DFT results

* GaZr₂ in P6₃/mmc, no. 194: vdW-DF-cx atomic volume 19.4 Å³/atom; vs experiment: GaZr2 (I4/mcm): volume 20.39 Å³/atom (diffraction)
* AgCuSc₂Se₄ in I4̄2m, no. 121: DFT (r2SCAN) atomic volume 25.8 Å³/atom